Simulation summary

Crystal  Space group  System  Theory  Remark  Result  lab value
S2 Se2 Ti1 W1  P3m1  -  r2SCAN+D3(BJ)  -  volume per atom 19.8 A^3/atom  -
Nb2 Pt1 V1  P4_2/mmc  AFM, alternating (001) planes  HSE06 hybrid DFT  -  N(E) within ~0.4 eV of E_F 0.540 states/eV per atom; maximum atom-resolved spin moment 1.968 Bohr magnetons; relative energy vs. FM start -269.3 meV per V atom  -
YbAsO4  I41/amd  -3% uniaxial strain along [001]  HSE12  4f levels left out  calculated direct band gap 6.761 eV  -
Cr1 Cu2 N1 Zn1  P4/mmm  -  GGA-PBEsol  -  lowest Γ-point phonon frequency excluding acoustic modes (imaginary reported as negative) 97.86 cm^-1  -
Xe  P6_3/mmc  -  LDA (VWN)  -  calculated band gap 5.81 eV  Xe (solid, Fm-3m): band gap = 9.3 eV (55 K)
Sr4Au3Sb  I4/mmm  +2% biaxial strain in the (001) plane  HSE06 hybrid DFT  -  calculated band gap 0.00 eV  -
Au1 Co8 Hf3  R3m  -  rMS-RPBEl  -  N(E) within ~0.4 eV of E_F 0.884 states/eV per atom; spin polarisation near the Fermi level -37.99 %; maximum atom-resolved spin moment 1.384 Bohr magnetons  -
Al2 Fe1 Ir2 Mn1 Zr2  P-4m2  -  rVV10  -  lowest Γ-point phonon frequency excluding acoustic modes (imaginary reported as negative) 103.8 cm^-1  -
Ta5VIrSb  Pmm2  -  r2SCAN meta-GGA  -  arithmetic mean of the Voigt and Reuss shear moduli 95.85 GPa; Young's modulus (Voigt–Reuss–Hill average) 251.0 GPa; ν (Hill average) 0.309; longitudinal sound velocity v_l (polycrystalline) 4.757 km/s; aggregate shear-wave velocity V_S 2.500 km/s; θ_D from the mean sound velocity 322.5 K  -
Al1 Cl1 S1  R3m  uniaxially strained by +1.6% along [11-20], zero transverse strain  r2SCAN+D3(BJ)  -  photon energy at which the absorption coefficient reaches 10 μm⁻¹ 5.542 eV; R(589 nm) 11.43 %; refractive index at a wavelength of 589 nm 2.021; optical extinction coefficient at a wavelength of 589 nm 0.000; refractive index at a wavelength of 193 nm 3.176; optical extinction coefficient at a wavelength of 193 nm 1.169  -
Al6 Cu2 Ni1 Pt1  P3m1  (0001) plane strained biaxially by -0.5%  TM  -  calculated band gap 0.00 eV  -
Fe1 Pd1 Sb1  P4/nmm  up-down-up-down spin configuration  HSE12  doubtful  ΔE vs. the FM-start solution 268.9 meV per Fe atom  -
C4H16Cl4FeN2  P21/c  -  r2SCAN+D3(BJ)  -  smallest first-neighbour distance of iron 2.278 angstrom; longest Fe bond length in the first coordination shell 2.319 angstrom  -
Ce1 Cu2 La3 O8  Amm2  6 GPa  r2SCAN meta-GGA  -  net magnetic moment μ 0.01 Bohr magnetons per atom  -
Bi2 Ge3 Te6  R3m  -  r2SCAN+rVV10  -  volume per atom 30.5 A^3/atom  volume = 28.37 Å³/atom (diffraction)
Mn1 Na2 O8 P2 Sr1  P-3m1  -  HLE16  -  maximum atom-resolved spin moment 4.695 Bohr magnetons  -